Calculated properties

[DFT (r2SCAN)] orthorhombic CoNpC₂ (space group Amm2) (remark: the magnetic order is undecided): maximum local moment m_max = 3.30 μB, μ_0M = 0.00 T, spin polarization ratio at the Fermi energy (absolute value) = 0.0 %, ferromagnetic stabilization energy relative to the lowest competing magnetic order = -3 meV per magnetic atom
[DFT (r2SCAN)] GdTa3Ge (space group Pmmn): maximum local moment m_max = 7.27 μB, μ_0M = 0.00 T, spin polarization ratio at the Fermi energy (absolute value) = 0.0 %, ferromagnetic stabilization energy relative to the lowest competing magnetic order = -1 meV per magnetic atom
[DFT (r2SCAN)] monoclinic TiCuLa₂O₆ (space group P2₁/m): maximum local moment m_max = 0.60 μB, μ_0M = 0.00 T, ferromagnetic stabilization energy relative to the lowest competing magnetic order = -72 meV per magnetic atom
[r2SCAN+U] Co4Fe5Ge3O16 (space group Cm): maximum local moment m_max = 3.93 μB, μ_0M = 0.00 T, ferromagnetic stabilization energy relative to the lowest competing magnetic order = -61 meV per magnetic atom
[DFT (r2SCAN)] monoclinic Mn₂CO₃F₂ (space group C2): maximum local moment m_max = 4.03 μB, μ_0M = 0.00 T, ferromagnetic stabilization energy relative to the lowest competing magnetic order = -36 meV per magnetic atom
[DFT (r2SCAN)] tetragonal CoKS₂ (space group I4̄m2): maximum local moment m_max = 2.20 μB, μ_0M = 0.00 T, spin polarization ratio at the Fermi energy (absolute value) = 0.0 %
[DFT-PBE] hexagonal CrNdGe₃ (space group P6₃/mmc) (remark: 4f moments left out): maximum local moment m_max = 1.54 μB, μ_0M = 0.17 T, spin polarization ratio at the Fermi energy (absolute value) = 46 %, ferromagnetic stabilization energy relative to the lowest competing magnetic order = 14 meV per magnetic atom
[DFT (r2SCAN)] monoclinic RuTl₂F₆ (space group C2/m): maximum local moment m_max = 1.15 μB, μ_0M = 0.00 T, ferromagnetic stabilization energy relative to the lowest competing magnetic order = -1 meV per magnetic atom
[DFT-PBE] monoclinic Mn₃Ca₂O₈ (space group C2/m): maximum local moment m_max = 2.41 μB, μ_0M = 0.00 T, ferromagnetic stabilization energy relative to the lowest competing magnetic order = -32 meV per magnetic atom; vs expt.: ordered moment 2.5 μB (for Mn, 4 K, neutron powder diffraction)
[r2SCAN+U] monoclinic Fe₃Na₇O₁₀ (space group C2) (remark: the magnetic order is undecided): maximum local moment m_max = 3.27 μB, μ_0M = 0.00 T, ferromagnetic stabilization energy relative to the lowest competing magnetic order = -29 meV per magnetic atom
[DFT (r2SCAN)] orthorhombic Co₂LaNaO₆ (space group I222): maximum local moment m_max = 2.02 μB, μ_0M = 0.58 T, spin polarization ratio at the Fermi energy (absolute value) = 27 %, ferromagnetic stabilization energy relative to the lowest competing magnetic order = 7 meV per magnetic atom
[DFT (r2SCAN)] tetragonal RhMnBaP₂ (space group P4/nmm): maximum local moment m_max = 3.66 μB, μ_0M = 0.00 T, spin polarization ratio at the Fermi energy (absolute value) = 0.0 %, ferromagnetic stabilization energy relative to the lowest competing magnetic order = -487 meV per magnetic atom
[DFT (r2SCAN)] cubic CdCo₃N (space group Pm3̄m): maximum local moment m_max = 1.25 μB, μ_0M = 0.78 T, spin polarization ratio at the Fermi energy (absolute value) = 49 %, ferromagnetic stabilization energy relative to the lowest competing magnetic order = 46 meV per magnetic atom
[DFT (r2SCAN)] tetragonal Mn₇K₄As₆ (space group P4̄m2): maximum local moment m_max = 4.28 μB, μ_0M = 0.15 T, ferromagnetic stabilization energy relative to the lowest competing magnetic order = -383 meV per magnetic atom
[r2SCAN+rVV10] AgVCl4 (space group Imma): maximum local moment m_max = 1.75 μB, μ_0M = 0.00 T, ferromagnetic stabilization energy relative to the lowest competing magnetic order = -8 meV per magnetic atom
[r2SCAN+U] Li3Fe2O5 (space group C2/m): maximum local moment m_max = 3.66 μB, μ_0M = 0.00 T, ferromagnetic stabilization energy relative to the lowest competing magnetic order = -96 meV per magnetic atom
[r2SCAN+rVV10] orthorhombic FeRbSeBr₂ (space group Pbcm): maximum local moment m_max = 3.51 μB, μ_0M = 0.00 T, ferromagnetic stabilization energy relative to the lowest competing magnetic order = -345 meV per magnetic atom
[DFT (r2SCAN)] Mo2CoB2 (space group P4/mbm): maximum local moment m_max = 1.20 μB, μ_0M = 0.29 T, spin polarization ratio at the Fermi energy (absolute value) = 12 %, ferromagnetic stabilization energy relative to the lowest competing magnetic order = 1 meV per magnetic atom
[r2SCAN+U] tetragonal FeBiTlO₃Cl (space group P4/nmm): maximum local moment m_max = 3.66 μB, μ_0M = 0.00 T, ferromagnetic stabilization energy relative to the lowest competing magnetic order = -100 meV per magnetic atom
[r2SCAN+U] orthorhombic NiMg₂O₃ (space group Immm): maximum local moment m_max = 1.68 μB, μ_0M = 0.00 T, ferromagnetic stabilization energy relative to the lowest competing magnetic order = -47 meV per magnetic atom
[r2SCAN+rVV10] orthorhombic FeAlO₄H₂ (space group Fdd2): maximum local moment m_max = 3.80 μB, μ_0M = 0.00 T, ferromagnetic stabilization energy relative to the lowest competing magnetic order = -203 meV per magnetic atom
[r2SCAN+U] tetragonal V₂AsF₃ (space group I4/mmm): maximum local moment m_max = 1.77 μB, μ_0M = 0.00 T, spin polarization ratio at the Fermi energy (absolute value) = 0.0 %, ferromagnetic stabilization energy relative to the lowest competing magnetic order = -48.6 meV per magnetic atom
[r2SCAN+U+rVV10] triclinic Mn₅Br₁₂ (space group P1) (remark: the magnetic order is undecided): maximum local moment m_max = 4.51 μB, μ_0M = 0.57 T, spin polarization ratio at the Fermi energy (absolute value) = 100 %, ferromagnetic stabilization energy relative to the lowest competing magnetic order = 1.8 meV per magnetic atom
[DFT (r2SCAN)] hexagonal Fe₆Si₂P (space group P6̄2m): maximum local moment m_max = 2.46 μB, μ_0M = 1.38 T, spin polarization ratio at the Fermi energy (absolute value) = 63 %, ferromagnetic stabilization energy relative to the lowest competing magnetic order = 63 meV per magnetic atom
[DFT-PBE] tetragonal FeCs₄O₄ (space group P4₂/n): maximum local moment m_max = 2.67 μB, μ_0M = 0.00 T, ferromagnetic stabilization energy relative to the lowest competing magnetic order = -3 meV per magnetic atom
[DFT (r2SCAN)] cubic AlNi₂Li (space group Fm3̄m): maximum local moment m_max = 0.19 μB, μ_0M = 0.08 T, spin polarization ratio at the Fermi energy (absolute value) = 40 %, ferromagnetic stabilization energy relative to the lowest competing magnetic order = 5 meV per magnetic atom
[DFT (r2SCAN)] tetragonal Cu₂UGe₂ (space group I4/mmm): maximum local moment m_max = 2.51 μB, μ_0M = 0.00 T, spin polarization ratio at the Fermi energy (absolute value) = 0.0 %, ferromagnetic stabilization energy relative to the lowest competing magnetic order = -10 meV per magnetic atom; vs expt.: ordered moment 1.6 μB (ThCr2Si2 type, for U), saturation moment per atom 0.348 μB (single crystal, 2 K, SQUID magnetometry)
[DFT (r2SCAN)] MgMn2As2 (space group P-3m1): maximum local moment m_max = 4.00 μB, μ_0M = 0.00 T, ferromagnetic stabilization energy relative to the lowest competing magnetic order = -346.1 meV per magnetic atom
[DFT (r2SCAN)] trigonal Ni₆H (space group P3̄1m): maximum local moment m_max = 0.68 μB, μ_0M = 0.67 T, spin polarization ratio at the Fermi energy (absolute value) = 72 %, ferromagnetic stabilization energy relative to the lowest competing magnetic order = 21 meV per magnetic atom
[DFT (r2SCAN)] orthorhombic Rh₃La₂Ge₅ (space group Ibam) (remark: the magnetic order is undecided): maximum local moment m_max = 0.17 μB, μ_0M = 0.00 T, spin polarization ratio at the Fermi energy (absolute value) = 0.0 %, ferromagnetic stabilization energy relative to the lowest competing magnetic order = -2 meV per magnetic atom
[r2SCAN+U] rhombohedral AlCoLiF₆ (space group R3) (remark: the magnetic order is undecided): maximum local moment m_max = 2.66 μB, μ_0M = 0.00 T, ferromagnetic stabilization energy relative to the lowest competing magnetic order = -0.4 meV per magnetic atom
[r2SCAN+D4] orthorhombic CuSi₂O₅ (space group Cmc2₁) (remark: the magnetic order is undecided): maximum local moment m_max = 0.69 μB, μ_0M = 0.00 T, ferromagnetic stabilization energy relative to the lowest competing magnetic order = 0.0 meV per magnetic atom